DFT results

the LiCdInSe₃ (010) surface (space group Cm, monoclinic) (10.5 Å thin film) was studied in vdW-DF-C09, where its calculated energy gap equals 1.7 eV.
Within r²SCAN+D3(BJ)-ATM+SOC, the LaAgCuGe₂ (100) surface (space group I4̄m2, tetragonal) (4.3 Å thin film) is found to have a calculated energy gap of 0.0 eV.
Within HSE12, Ba3Ca3AsP5 (space group R3) is found to have a calculated energy gap of 1.1 eV.
Within hybrid DFT (HSE06), Al₄C₃ (space group C2/m, monoclinic) is found to have a calculated energy gap of 2.2 eV. In experiments on Al4C3 (R-3m), the band gap is 2.3 eV (single crystal, optical absorption).
Ta₂MoMn (space group P4/mmm, tetragonal) was studied in LDA (VWN), where its calculated energy gap equals 0.0 eV.
Pd₂AgCu₃ (space group P4/mmm, tetragonal) was studied in DFT (r2SCAN), where its calculated energy gap equals 0.0 eV.
Within HSE12s+SOC, CaHgBr₂ (space group R3̄m, rhombohedral) is found to have a calculated energy gap of 3.5 eV.
Within HSEsol, the ZnSe (110) surface (space group P4₂/mnm, tetragonal) (12.1 Å thin film) (remark: doubtful: the cell's symmetry or starting geometry may have kept it from a lower structure) is found to have a calculated energy gap of 0.4 eV. In experiments on ZnSe (F-43m), the band gap is 2.7 eV (p-type).
Ga4Se3S (space group Cm) was studied in HSE06@PBE, where its calculated energy gap equals 1.9 eV.
Within SCAN+rVV10, BiSb₂As₅Te₆ (space group Pm, monoclinic) (remark: doubtful: it relaxed to a cell whose proportions differ from the given one's by over 8%) is found to have a calculated energy gap of 0.0 eV.
A free-standing 2D crystal of Sb₂SeTe₂ (space group P2₁/m, monoclinic) (3-layer slab) was studied in HSE06+D3, where its calculated energy gap equals 0.7 eV. Experiment gives bulk Sb2SeTe2 (alloy, R-3m) a band gap of 0.24 eV (300 K, infrared transmission).
Within hybrid DFT (HSE06), LaPd₂Au (space group Pmma, orthorhombic) is found to have a calculated energy gap of 0.0 eV.
The (100) surface of In4GaAsSb4 (space group I-4m2) (9.0 Å film) was studied in DFT-PBEsol, where its calculated energy gap equals 0.5 eV.
Within HSEsol, the In₃P₂As (100) surface (space group C2, monoclinic) (18.9 Å thin film) is found to have a calculated energy gap of 1.4 eV.
A free-standing 2D crystal of MgSc₂Br₆ (space group C2/m, monoclinic) (1 layer thick) was studied in N12, where its calculated energy gap equals 0.0 eV.
Within hybrid DFT (HSE06), HgSe (space group Pmmn, orthorhombic) is found to have a calculated energy gap of 0.4 eV. Experiment gives HgSe (F-43m) a band gap of 0.0 eV (zero-gap material).
AgZnPS₃O (space group P1, triclinic) was studied in hybrid DFT (HSE06), where its calculated energy gap equals 3.4 eV.
The (110) surface of RhNiCu4 (space group P4/mmm) (7.3 Å film) was studied in DFT (LDA), where its calculated energy gap equals 0.0 eV.
the In₂AlSb₃ (010) surface (space group Cmc2₁, orthorhombic) (9.1 Å thin film) was studied in hybrid DFT (HSE06), where its calculated energy gap equals 0.0 eV.
A free-standing 2D crystal of WSTe (space group Imm2, orthorhombic) (1 layer thick) was studied in optB88-vdW, where its calculated energy gap equals 1.2 eV.
Ti₈Ta (space group I4/mmm, tetragonal) was studied in MS-PBEl, where its calculated energy gap equals 0.0 eV.
Within HISS, the (11-20) surface of InAl3BAs5 (space group R3m) (7.9 Å film) is found to have a calculated energy gap of 1.8 eV.
the V₁₁Ir (001) surface (space group Immm, orthorhombic) (12.5 Å thin film) was studied in r²SCAN+SOC, where its calculated energy gap equals 0.0 eV.
Within PBEsol+DMFT, Nb₃Te₄ (space group P6₃/m, hexagonal) is found to have a calculated energy gap of 0.0 eV. As measured, Nb3Te4 (P63/m) has a band gap of 0 eV (Nb3Te4 type, a metal, no gap).